Calculations on monoclinic P$_{2}$Se (space group P2$_{1}$/m, No. 11) with BEEF-vdW yield a volume per atom of 23.5 Å3/atom. Calculations on chalcopyrite AgAlS2 (space group I-42d) (at 1.5 GPa) with r2SCAN yield a volume per atom of 20.8 Å3/atom. When AgAlS2 (I-42d) at ambient pressure is measured, the volume is 20.80 Å³/atom (diffraction). With r2SCAN+rVV10, we obtain for fluorite-type CoSi2 (space group Fm-3m) a volume per atom of 12.5 Å3/atom. In the lab, it shows a volume of 12.87 Å³/atom (diffraction). With r2SCAN, we obtain for TiRhCo2 (space group I4/mmm) (at 4.5 GPa) a volume per atom of 11.9 Å3/atom. With vdW-DF2, we obtain for hexagonal Mg$_{2}$RuIn (space group P6$_{3}$/mmc, No. 194) a volume per atom of 20.8 Å3/atom. Calculations on orthorhombic TaW$_{3}$ (space group Cmcm, No. 63) with HSE06 yield a volume per atom of 16.2 Å3/atom. Calculations on VHfWC3 (space group P-3m1) with PET-OMAD-S (machine-learned potential) yield a volume per atom of 10.3 Å3/atom. With r2SCAN+D3(BJ)-ATM, we obtain for monoclinic ZnTeO$_{4}$ (space group P2/c, No. 13) (at 12 gigapascals) a volume per atom of 10.3 Å3/atom. Calculations on HfTiCu4In2 (space group P4/mmm) with SCAN yield a volume per atom of 15.1 Å3/atom. Calculations on monoclinic HfNbTi$_{2}$C$_{4}$ (space group P2/m, No. 10) with PET-OMat-S (machine-learned potential) yield a volume per atom of 11.1 Å3/atom. Calculations on Pt3Ag2Cu (space group P-3m1) with HSE12s yield a volume per atom of 15.2 Å3/atom. Calculations on GaAl3AsP3 (space group P3m1) with HISS+SOC yield a volume per atom of 20.8 Å3/atom. With PBEsol, we obtain for orthorhombic BaSeCl (space group Immm, No. 71) a volume per atom of 32.4 Å3/atom. Calculations on tetragonal SnGeO$_{2}$ (space group P4mm, No. 99) with rVV10 yield a volume per atom of 16.8 Å3/atom. Calculations on cubic Ca$_{3}$InO (space group Pm$\bar{3}$m, No. 221) (at 2 gigapascals) with HSE06 yield a volume per atom of 22.5 Å3/atom. Calculations on orthorhombic Sc$_{2}$Se$_{3}$ (space group Pnma, No. 62) (+1.5% isotropic strain within the (001) plane) with vdW-DF3-opt1 yield a volume per atom of 20.9 Å3/atom. Calculations on ZrIrCoAl (space group F-43m) with r2SCAN yield a volume per atom of 15.1 Å3/atom. With PBEsol, we obtain for orthorhombic Ag$_{2}$ZnSiSe$_{4}$ (space group Pmn2$_{1}$, No. 31) a volume per atom of 23.4 Å3/atom. With LDA, we obtain for tetragonal Sc$_{3}$Ir$_{2}$In (space group P4/mmm, No. 123) a volume per atom of 17.7 Å3/atom. Calculations on tetragonal Zr$_{2}$Sn (space group I4/mmm, No. 139) with MACE-MPA-0 (machine-learned potential) yield a volume per atom of 22.4 Å3/atom. Calculations on KLiPdF6 (space group P312) with PBEsol yield a volume per atom of 15.2 Å3/atom. Calculations on InAl3Sb4 (space group I-42m) with PBEsol yield a volume per atom of 30.4 Å3/atom. Calculations on In4AsSb3 (space group P3m1) with SevenNet-0 (machine-learned potential) yield a volume per atom of 34.8 Å3/atom. Calculations on Ta3Li2 (space group I4/mmm) with HISS yield a volume per atom of 17.5 Å3/atom. Calculations on tetragonal ScZrNi$_{2}$ (space group P4/mmm, No. 123) with PBEsol yield a volume per atom of 15.7 Å3/atom. Calculations on trigonal HfNbVN$_{3}$ (space group P312, No. 149) with r2SCAN+rVV10 yield a volume per atom of 10.7 Å3/atom. Calculations on tetragonal Ca$_{2}$ScAg$_{3}$ (space group P4/mmm, No. 123) with HSE06 yield a volume per atom of 23.9 Å3/atom. With PBEsol, we obtain for orthorhombic Hf$_{3}$VN$_{4}$ (space group Pmm2, No. 25) a volume per atom of 10.7 Å3/atom. Calculations on Fe2C (space group I4/mcm) with r2SCAN yield a volume per atom of 8.9 Å3/atom. Calculations on tetragonal Pt$_{2}$CuZn$_{5}$ (space group I4/mmm, No. 139) with PBEsol yield a volume per atom of 13.5 Å3/atom. Calculations on hexagonal RbY$_{2}$TlS$_{4}$ (space group P$\bar{6}$m2, No. 187) with PBEsol yield a volume per atom of 25.7 Å3/atom. Calculations on tetragonal CdO (space group P4$_{2}$/mnm, No. 136) with LDA yield a volume per atom of 16.1 Å3/atom. In experiments on CdO (Fm-3m), the volume is 12.94 Å³/atom (diffraction).